Calculated properties

According to DFT (PBEsol), Ni incorporated on the Cd sublattice (NiCd) in CdLiPt6 (P4/mmm, No. 123) (1 out of 4) has an a of 3.882 Å, a unit cell dimension c of 7.782 Å, an average bond length at the dopant site (12 nearest neighbors) of 2.727 Å and a ΔV/V (per-atom volumes) of -1.534 %.
According to DFT (PBEsol), Zn incorporated on the Al sublattice (ZnAl) in AlCTi2 MAX phase (P63/mmc, No. 194) (Zn doping level: 12.5%) has an a of 3.037 Å, a unit cell dimension c of 13.65 Å, an average bond length at the dopant site (12 nearest neighbors) of 2.951 Å and a ΔV/V (per-atom volumes) of -0.069 %.
According to PBE+D3(BJ), P substituting for S (site 3 of 3) in Sn2S3Se (P3m1) (1 in 12) has an a of 3.696 Å, a unit cell dimension c of 11.83 Å, an average bond length at the dopant site (3 nearest neighbors) of 2.586 Å and a ΔV/V (per-atom volumes) of -0.290 %.
According to DFT (PBEsol), Cu incorporated on the Co sublattice (CuCo) in CoNiPtRu (P4mm, No. 99) (Cu doping level: 25%) has an a of 2.629 Å, a unit cell dimension c of 7.155 Å, an average bond length at the dopant site (12 nearest neighbors) of 2.600 Å and a ΔV/V (per-atom volumes) of 0.513 %.
According to PBE+D3(BJ), Ga2SSe (P63mc, No. 186) (at a (0001) biaxial strain of -1.5%) has an a of 3.625 Å and a unit cell dimension c of 15.79 Å.
At the DFT (r2SCAN) level, Au incorporated on the Rh sublattice (AuRh) in C16 RhZr2 (1 out of 8) shows an a of 6.540 Å, a unit cell dimension c of 5.600 Å, an average bond length at the dopant site (10 nearest neighbors) of 2.857 Å and a ΔV/V (per-atom volumes) of 0.531 %.
At the PBE+D3(BJ) level, P incorporated on the Se sublattice (PSe) in PtSeTe (P3m1, No. 156) (P doping level: 16.7%) shows an a of 3.902 Å, a unit cell dimension c of 4.871 Å, an average bond length at the dopant site (3 nearest neighbors) of 2.451 Å and a ΔV/V (per-atom volumes) of -1.668 %.
At the DFT (PBEsol) level, AlLaO3 (Imma, No. 74) shows an a of 5.339 Å, a b of 7.540 Å and a unit cell dimension c of 5.363 Å.
According to r²SCAN+D3(BJ), t-Se has an a of 4.325 Å and a unit cell dimension c of 5.022 Å. In experiments on Se (P3221), a = 4.364, c = 4.959 Å (trigonal A8, 298 K).
At the DFT (PBE) level, AlAs2Ga (P3m1, No. 156) shows an a of 4.057 Å, a unit cell dimension c of 13.34 Å, a mass density of 4.305 g/cm^3, an average nearest-neighbor distance of 2.487 Å and a minimum distance between any two atoms of 2.482 Å.
According to r²SCAN+D3(BJ), BiSb3SeTe5 (Cm) has an a of 7.387 Å, a b of 4.267 Å and a unit cell dimension c of 20.66 Å.
According to DFT (PBE), CuS2Zn (P3m1, No. 156) has an a of 3.763 Å, a unit cell dimension c of 12.35 Å, a mass density of 4.234 g/cm^3, an average nearest-neighbor distance of 2.301 Å and a minimum distance between any two atoms of 2.274 Å.
At the DFT (PBEsol) level, Cl incorporated on the O sublattice (ClO) (next to 1 Ir and 2 Ti) in IrO4Ti (Cmmm, No. 65) (1 out of 16) shows an a of 6.563 Å, a b of 6.384 Å, a unit cell dimension c of 3.122 Å, an average bond length at the dopant site (3 nearest neighbors) of 2.346 Å and a ΔV/V (per-atom volumes) of 3.053 %.
According to DFT (r2SCAN), Ti2HfCN2 (Imm2) has an a of 3.102 Å, a b of 4.360 Å, a unit cell dimension c of 9.322 Å, a mass density of 8.278 g/cm^3, an average nearest-neighbor distance of 2.150 Å and a minimum distance between any two atoms of 2.123 Å.
At the DFT (PBEsol) level, Bi incorporated on the Te sublattice (BiTe) in CdTe2Zn (P-4m2, No. 115) (Bi doping level: 12.5%) shows an a of 4.401 Å, a unit cell dimension c of 6.385 Å, an average bond length at the dopant site (4 nearest neighbors) of 2.732 Å and a ΔV/V (per-atom volumes) of 0.657 %.
At the DFT (PBE) level, ScInAl2N4 (R-3m) shows an a of 3.080 Å, a unit cell dimension c of 30.27 Å, a mass density of 5.407 g/cm^3, an average nearest-neighbor distance of 2.141 Å and a minimum distance between any two atoms of 2.096 Å.
According to PBE+D3(BJ), monoclinic InSe has an a of 11.87 Å, a b of 4.136 Å, a unit cell dimension c of 4.496 Å, a mass density of 6.235 g/cm^3, an average nearest-neighbor distance of 2.686 Å and a lattice angle β of the conventional cell of 110.8 degrees. When InSe (phase not stated) is measured, the density is 5.55 g/cm³.
According to DFT (PBEsol), cubic F3RbZn has an a of 4.111 Å. When F3RbZn (Pm-3m) is measured, a = 4.11 Å (cubic perovskite, low-temperature phase).
According to DFT (PBE), N incorporated on the O sublattice (NO) (2-fold site) in CaO6PbTa2 (I-42m, No. 121) (N doping level: 8.33%) has an a of 5.652 Å, a unit cell dimension c of 8.222 Å, an average bond length at the dopant site (2 nearest neighbors) of 1.998 Å and a ΔV/V (per-atom volumes) of -0.393 %.
At the rVV10 level, Fe incorporated on the Ru sublattice (FeRu) in Br3Cl3Ru2 (Amm2, No. 38) (1 out of 8) shows an a of 5.852 Å, a b of 10.81 Å, a unit cell dimension c of 6.255 Å, an average bond length at the dopant site (6 nearest neighbors) of 2.493 Å and a ΔV/V (per-atom volumes) of 0.449 %.
At the DFT (PBE) level, Br6Rb2Se (I4/mmm, No. 139) shows an a of 7.681 Å, a unit cell dimension c of 10.84 Å, a mass density of 3.786 g/cm^3, an average nearest-neighbor distance of 2.880 Å and an average distance between Rb and its 12 nearest neighbours of 3.840 Å.
According to DFT (PBE), Si incorporated on the Ga sublattice (SiGa) in AsGa (P-3m1, No. 164) (1 out of 18) has an a of 3.775 Å, a unit cell dimension c of 6.398 Å, an average bond length at the dopant site (6 nearest neighbors) of 2.616 Å and a ΔV/V (per-atom volumes) of -0.410 %.
According to DFT (PBE), AuInSb2 (R3m, No. 160) has an a of 4.540 Å, a unit cell dimension c of 22.20 Å, a mass density of 6.979 g/cm^3, an average nearest-neighbor distance of 2.746 Å and a minimum distance between any two atoms of 2.714 Å.
At the DFT (PBE) level, Cs2O (R-3m, No. 166) shows an a of 4.264 Å, a unit cell dimension c of 22.48 Å, a mass density of 3.967 g/cm^3, an average nearest-neighbor distance of 2.893 Å and a minimum distance between any two atoms of 2.893 Å. Measurements on it find a = 4.256, c = 18.99 Å (X-ray powder diffraction) and a density of 4.65 g/cm³.
At the DFT (PBEsol) level, AlGaN2 (P3m1, No. 156) shows an a of 3.146 Å and a unit cell dimension c of 5.095 Å.
According to DFT (PBE), Sn substituting for Al (site 1 of 2) in ScInAl2O6 (R3) (1 in 8) has an a of 5.218 Å, a unit cell dimension c of 13.61 Å, an average bond length at the dopant site (6 nearest neighbors) of 2.097 Å and a ΔV/V (per-atom volumes) of 3.850 %.
According to DFT (r2SCAN), Sb incorporated on the Ge sublattice (SbGe) (site 2 of 3) in Ge3N8Si3 (Pm, No. 6) (1 out of 6) has an a of 7.758 Å, a b of 3.027 Å, a unit cell dimension c of 7.819 Å, an average bond length at the dopant site (4 nearest neighbors) of 2.028 Å and a ΔV/V (per-atom volumes) of 2.085 %.
At the DFT (PBE) level, Bi incorporated on the Ge sublattice (BiGe) (next to 1 Ge, 4 Si and 5 W) in GeSiW (Cm, No. 8) (Bi doping level: 11.1%) shows an a of 12.89 Å, a b of 3.309 Å, a unit cell dimension c of 8.192 Å, an average bond length at the dopant site (10 nearest neighbors) of 2.807 Å and a ΔV/V (per-atom volumes) of 3.187 %.
According to DFT (PBE), Hg incorporated on the Ga sublattice (HgGa) in AlGa3P4 (P-43m, No. 215) (Hg doping level: 16.7%) has an a of 5.554 Å, an average bond length at the dopant site (4 nearest neighbors) of 2.506 Å and a ΔV/V (per-atom volumes) of 2.692 %.
According to DFT (r2SCAN), AlBN2 (P-4m2, No. 115) has an a of 2.801 Å and a unit cell dimension c of 4.112 Å.
According to DFT (r2SCAN), N substituting for O in scheelite SrWO4 (I41/a) (1 in 16) has an a of 5.444 Å, a unit cell dimension c of 11.98 Å, an average distance from the impurity site to its closest neighbour of 1.854 Å and a ΔV/V (per-atom volumes) of 0.813 %.
At the DFT (r2SCAN) level, MgZn3O4 (Amm2) shows an a of 3.261 Å, a b of 7.802 Å, a unit cell dimension c of 7.785 Å, a mass density of 4.770 g/cm^3, an average nearest-neighbor distance of 1.944 Å and an average distance between Zn and its 4 nearest neighbours of 1.980 Å.